Simulation summary

Co₅PtCu (space group I4mm, tetragonal), [110]–[001] shear strain: +2.25% by GGA-PBEsol → calculated band gap 0.00 eV
Ti₂GeN (space group P6₃/mmc, hexagonal), [0001]–[11̄00] shear strain: +6.75% by OFR2 → calculated band gap 0.00 eV
PdTe₅ (space group C2/m, monoclinic), under biaxial strain of +2% in the (001) plane, other dimensions fixed by HSE06 → calculated band gap 0.00 eV
V₂Cr₃Fe (space group R3̄m, rhombohedral) by PBEsol+DMFT → calculated band gap 0.00 eV
Th₄N₂Bi₂SO (space group C222, orthorhombic), biaxially strained by +0.5% in the (100) plane by HSE06 → calculated band gap 0.64 eV
SrAl2O4 (space group P21) by r²SCAN → calculated band gap 4.91 eV [expt.: optical gap = 6.5 eV (onset of fundamental absorption in VUV spectra)]
Cu₂ZnGeS₄ (space group Ama2, orthorhombic) by revM06 → calculated band gap 3.30 eV [expt.: Cu2ZnGeS4 (phase not stated): band gap = 2.28 eV]
ordered Mg₀.₃₇₅Hg₀.₆₂₅S (space group R3m, rhombohedral), P = 2 GPa by PBEsol+D3(BJ) → calculated band gap 0.52 eV